Calculated properties

[PBEsol] K2TaBiO6 [Amm2]: lowest zone-centre optic mode frequency (negative when imaginary) = 70.73 1/cm
[rigid-ion Morse (force field)] ZrSi2O6 [C2/c]: Hill-averaged shear modulus G_H = 70.63 GPa, Young's modulus E in the Hill approximation = 178.9 GPa, Poisson's ratio ν_H in the Hill approximation = 0.266, polycrystalline P-wave velocity = 7.892 km s⁻¹, isotropic aggregate V_S = 4.455 km s⁻¹, Θ_D (elastic) = 633.7 K
[GFN1-xTB (tight binding)] rock salt TiC, +3% biaxial (111) strain at constant perpendicular cell length (remark: without LO-TO splitting): highest Γ-point phonon frequency = 318 1/cm
[PET-OMat-S (machine-learned potential)] CoNiBr4, free-standing 2D crystal, under an in-plane biaxial strain of +0.75%: energy relative to the unstrained structure = 0.776 meV atom⁻¹, mean normal membrane stress (tension positive) = 0.413 N/m
[r2SCAN] Cs3AuTe [P63/mmc]: mass density = 3.778 g/cm^3, average nearest-neighbour interatomic distance = 3.730 Å, length of lattice vector a = 8.569 Å, cell length c = 9.998 Å, mean distance between the tellurium site and the 6 closest atoms = 3.591 Å
[PET-OMat-S (machine-learned potential)] CoTiO3 [R-3]: volume per atom = 10.5 Å³/atom; vs measured: volume = 10.31 Å³/atom (diffraction)
[PBE+SOC] cubic BaSnO3, -1.5% [001] uniaxial strain: computed min. direct gap = 0.892 eV; vs measured: unstrained BaSnO3 (cubic perovskite, Pm-3m): smallest direct gap = 3.1 eV (single crystal, optical transmission)
[PBE] ZrTi2GeO8 [P2], -1.5% [010] uniaxial strain: volume per atom = 12.2 Å³/atom
[PBEsol] Ca3In2N4 [C2/c]: electron effective mass = 0.15 mₑ
[SevenNet-0 (machine-learned potential)] Ti2ZrCN2 [I4/mmm], (110) plane strained biaxially by -3%: energy relative to the unstrained structure = 43.34 meV atom⁻¹, average in-plane stress (σ_xx + σ_yy)/2 (tensile > 0) = -22.62 GPa
[PBEsol] CsW3O9 [P6/mmm], pressurized to 5 GPa: density of states within about 0.4 eV of the Fermi energy = 0.117 states/eV per atom
[PBE+D3(BJ)] ReAsF [P-6m2], pressurized to 1.5 GPa: volume per atom = 14.4 Å³/atom
[PBEsol] Na3LiS4 [P-3m1], -1.2% biaxial strain in the (0001) plane: length of lattice vector a = 4.322 Å, cell length c = 9.810 Å, mass density = 2.136 g/cm^3, average nearest-neighbour interatomic distance = 2.477 Å, d_min(Na–first shell) = 2.719 Å, first-shell Na bond distance (max.) = 2.899 Å
[MACE-MPA-0+D3(BJ) (machine-learned potential)] Pb3ZnS4 [R-3m]: volume per atom = 23.2 Å³/atom
[r2SCAN] InLiO [C2/m], at 4 GPa: density of states within about 0.4 eV of the Fermi energy = 0.117 states/eV per atom
[HSE06] Au2BiGaO4 [P-3m1]: computed min. direct gap = 1.932 eV